Simulation summary

crystal  space group  system  method  remark  result  experiment
O2Si  I4_1/amd  -  DFT-LDA  -  average electron effective mass 0.43 mₑ  O2Si (amorphous): electron mass 0.5 m_e (film, tunnelling effective mass, thermally grown thin oxide, Fowler-Nordheim tunnelling)
Fe2GaGeMn4  Pmmm  -  DFT (PBEsol)  without LO-TO splitting  top zone-centre optical mode 317 cm-1  -
Xe  P6_3/mmc  -  EV93  doubtful  hole effective mass mh* harmonically averaged over directions 2.411 mₑ  -
Al4CuNi2  C2/m  -  r2SCAN meta-GGA  -  cell length a 10.55 Å; b lattice parameter 2.738 Å; cell length c 6.550 Å; density 5.080 g/cm^3; average nearest-neighbour interatomic distance 2.410 Å; lattice angle β of the conventional cell 93.67 deg  -
Fe4CoBi4  I4/m  -  MACE-MPA-0 (machine-learned potential)  without LO-TO splitting  top zone-centre optical mode 232 cm-1  -
Br2Xe  I4/mmm  -  rVV10  -  calculated band gap 1.49 eV  -
MgAgScSe3  Cm  -  DFT (PBEsol)  -  calculated band gap 1.69 eV  -
BiInS2  C2/m  -  vdW-DF3-opt1  -  mean density of states in a window of roughly ±0.2 eV centred on EF 0.151 states/eV per atom  -
Mg6SnSiNF  F-43m  -0.8% uniaxial strain along [111]  r2SCAN meta-GGA  -  E(ε) − E(0) 0.386 meV atom⁻¹; applied uniaxial stress (σ > 0 for tension) -0.952 GPa  -
PtSSe3Te2Zr2  Cm  -  DFT-LDA  -  calculated band gap 0.00 eV  -
CoCu  Pm-3m  -  PBEsol+DMFT  -  long-time d-shell moment in the paramagnet (maximum over sites) 1.143 μB; largest instantaneous d-electron local moment 1.673 μB; quasiparticle mass enhancement 3.098  -
C7H7NO3S  P-1  at 6 GPa  G0W0+BSE  -  lowest direct exciton binding energy 1.125 eV; optical gap (lowest bright exciton) 3.026 eV; BSE refractive index at 589 nm 2.046  -
BaO6RhS  P312  -  HSE06 hybrid DFT  -  total magnetic moment per atom 0.11 μ_B/atom  -
C26H8F4N4S2  P2_1/c  -  rVV10  -  volume 11.4 Å³/atom  volume 12.05 Å³/atom (298 K, diffraction)
BaO3Pt  P6_322  -  r2SCAN meta-GGA  -  volume 17.3 Å³/atom  -
CdPb4Te2Se3  Cm  -  WC  -  calculated band gap 0.58 eV  -
Ir4Mg3Nb  P4/mmm  -  r2SCAN+SOC  -  volume 15.0 Å³/atom  -
FePt2Ge  Fm-3m  -  SevenNet-0 (machine-learned potential)  -  ΔHf -0.21 eV/atom  -
Cd2MgSe3  P3m1  -  WC  -  calculated smallest valence-to-conduction band gap at the same k-point 0.920 eV  -
Al3Hf4  P6/mmm  +4.5% biaxial strain in the (0001) plane  PET-OMat-S (machine-learned potential)  -  E(ε) − E(0) 44.36 meV atom⁻¹; avg. in-plane stress (+ = tension) 7.835 GPa  -
Cr2N3Ti2  I4/mmm  +4.5% shear strain between [110] and [001]  r2SCAN meta-GGA  -  average nearest-neighbour interatomic distance 1.987 Å; shortest Cr nearest-neighbour distance 1.988 Å; d_max from Cr to its first coordination shell 2.065 Å  -
Br3FH2Sc2  P3m1  +2.25% shear strain between [11-20] and [0001]  evGW@r2SCAN  -  calculated smallest valence-to-conduction band gap at the same k-point 5.940 eV  -
AsAuCa  P-6m2  -  mBEEF  -  ΔHf -1.02 eV/atom  -
Al4CoNi2Pt  P4mm  -  MS0  -  mean density of states in a window of roughly ±0.2 eV centred on EF 0.402 states/eV per atom; electron spin polarization in an energy window around EF -3.02 %; maximum atom-resolved spin moment 0.938 μB  -
CoZn6Pd  P4/mmm  at 15 GPa  r2SCAN meta-GGA  -  cell length a 3.645 Å; cell length c 7.268 Å; density 9.586 g/cm^3; average nearest-neighbour interatomic distance 2.530 Å; shortest Zn nearest-neighbour distance 2.514 Å; d_max from Zn to its first coordination shell 2.635 Å  -
PtSn4  Ccce  +0.5% uniaxial strain along [100]  PET-OMat-S (machine-learned potential)  -  E(ε) − E(0) 0.119 meV atom⁻¹; applied uniaxial stress (σ > 0 for tension) 0.312 GPa  -
LaPdSn4  Cmcm  -  r2SCAN meta-GGA  -  volume 25.8 Å³/atom  -
CoMgMnPt  F-43m  -  BEEF-vdW  -  total magnetic moment per atom 1.06 μ_B/atom  -
CoPt2Sc3  P4/mmm  -  PBEsol+SOC  -  mean density of states in a window of roughly ±0.2 eV centred on EF 0.598 states/eV per atom; maximum atom-resolved spin moment 0.583 μB; max. abs. orbital moment on a single atom 0.039 μB  -
ordered MgS0.25Se0.5Te0.25  Ama2  -  mBJ  -  hole effective mass mh* harmonically averaged over directions 0.653 mₑ; median energy of optical excitations 6.983 eV  -
corundum-type O3Ti2  -  -1.5% uniaxial strain along [1-100]  r2SCAN meta-GGA  -  mean transverse normal strain 0.506 %  -
MgO4Ru  I4_1/amd  -  HSE06 hybrid DFT  -  volume 12.2 Å³/atom  -